Q: What does rVV10 give for a sheet of Hf3TiTe8 (R-3m) (1 layer) (remark: doubtful)?
A: The density of states within about 0.2 eV of the Fermi level is 0.280 states/eV per atom.

Task: estimate the LDA result for indium bismuthide (InBi) (P-6m2).
Answer: density of states within about 0.2 eV of the Fermi level 0.528 states/eV per atom and mean Fermi velocity 10.36 10⁵ m/s

Task: estimate the r²SCAN result for CoPt3 (Pm-3m) (remark: doubtful).
Answer: density of states within about 0.2 eV of the Fermi level 0.770 states/eV per atom, mean Fermi velocity 4.235 10⁵ m/s and spin polarisation near the Fermi level -12.76 %

Task: estimate the HSE06 result for a (1 0 1)-oriented surface of tungsten digermanide (WGe₂) (I4/mmm) (film thickness 15.3 Å).
Answer: density of states within about 0.2 eV of the Fermi level 0.321 states/eV per atom

Task: estimate the r²SCAN result for the (110) surface of Ti4RhPd (P4/mmm) (8.6 Å film).
Answer: density of states within about 0.2 eV of the Fermi level 1.016 states/eV per atom

Q: What does GGA-PBEsol give for a (1 0 1)-oriented surface of Hf₅AlPb₂ (I4/mcm) (film thickness 4.9 Å)?
A: The density of states within about 0.2 eV of the Fermi level is 1.092 states/eV per atom.

Task: estimate the HSE06 result for LaRhGeO (P4/nmm).
Answer: density of states within about 0.2 eV of the Fermi level 0.172 states/eV per atom

Q: What does GGA-PBEsol give for a (10-10)-oriented surface of NbTi₂C₃ (P-3m1) (film thickness 8.0 Å)?
A: The density of states within about 0.2 eV of the Fermi level is 0.328 states/eV per atom.

Task: estimate the r²SCAN result for a (1 0 0)-oriented surface of MgPdAu₆ (I4/mmm) (film thickness 6.0 Å).
Answer: density of states within about 0.2 eV of the Fermi level 0.340 states/eV per atom

Q: What does HSE06 give for a (101) film of TaRu3Ge2 (about 11 Å thick (on the ordered crystal's own axes), with Ni for the outermost Ru)?
A: The density of states within about 0.2 eV of the Fermi level is 0.358 states/eV per atom.

Task: estimate the r²SCAN result for CeScSb (I4/mmm).
Answer: density of states within about 0.2 eV of the Fermi level 1.969 states/eV per atom, spin polarisation near the Fermi level 69.24 % and largest spin moment on one atom 1.296 μB

Q: What does r²SCAN give for a (1 1 0)-oriented surface of SrGaN (P4/nmm) (film thickness 10.7 Å)?
A: The density of states within about 0.2 eV of the Fermi level is 0.197 states/eV per atom.

Q: What does HSE06 give for a (1 1 0)-oriented surface of Zr₂NbBi (P4/mmm) (film thickness 7.8 Å)?
A: The density of states within about 0.2 eV of the Fermi level is 0.883 states/eV per atom.

Q: What does r²SCAN give for ZrMoO₄ (Cmmm)?
A: The density of states within about 0.2 eV of the Fermi level is 0.235 states/eV per atom, the spin polarisation near the Fermi level is 100 % and the largest spin moment on one atom is 1.325 μB.

Q: What does r²SCAN give for a (1 0 0)-oriented surface of ScFe₄P₂ (P4₂/mnm) (film thickness 10.2 Å)?
A: The density of states within about 0.2 eV of the Fermi level is 0.731 states/eV per atom, the spin polarisation near the Fermi level is -19.54 % and the largest spin moment on one atom is 2.813 μB.

Task: estimate the r²SCAN result for a (0 1 0)-oriented surface of Mg₂Zn₃Al₂ (C2/m) (film thickness 10.2 Å).
Answer: density of states within about 0.2 eV of the Fermi level 0.419 states/eV per atom

Q: What does BLYP give for a (1 0 0)-oriented surface of HfRuSi (Pnma) (film thickness 12.7 Å)?
A: The density of states within about 0.2 eV of the Fermi level is 0.702 states/eV per atom.

Task: estimate the r²SCAN result for a (0 0 1)-oriented surface of Sr₅Ga₂ (C2/c) (film thickness 8.1 Å).
Answer: density of states within about 0.2 eV of the Fermi level 1.090 states/eV per atom

Task: estimate the r2SCAN+SOC result for NbW₅Mo₄ (P4/mmm) (remark: doubtful).
Answer: density of states within about 0.2 eV of the Fermi level 0.528 states/eV per atom

Task: estimate the GGA-PBEsol result for a (0 1 0)-oriented surface of Ti₆CoCu₅ (Cmm2) (film thickness 19.4 Å).
Answer: density of states within about 0.2 eV of the Fermi level 0.691 states/eV per atom

Task: estimate the r²SCAN result for a (100)-oriented slab of YPd₂Au₈ (about 7 Å thick, orientation given in the ordered crystal's axes, with silver in place of the outermost gold) (remark: doubtful).
Answer: density of states within about 0.2 eV of the Fermi level 0.402 states/eV per atom

Task: estimate the r²SCAN result for a (0 0 1)-oriented surface of TaCo₂B₄ (Immm) (film thickness 12.4 Å).
Answer: density of states within about 0.2 eV of the Fermi level 0.448 states/eV per atom

Q: What does WC give for a (1 0 0)-oriented surface of ruthenium diboride (RuB₂) (Pmmn) (film thickness 7.1 Å)?
A: The density of states within about 0.2 eV of the Fermi level is 0.320 states/eV per atom.

Task: estimate the WC result for Tb₂Pd₂In (P4/mbm).
Answer: density of states within about 0.2 eV of the Fermi level 5.605 states/eV per atom, spin polarisation near the Fermi level -89.32 % and largest spin moment on one atom 5.876 μB
In experiments on it, the ordered moment is 8.7 μB (for Tb, 1.7 K, neutron powder diffraction).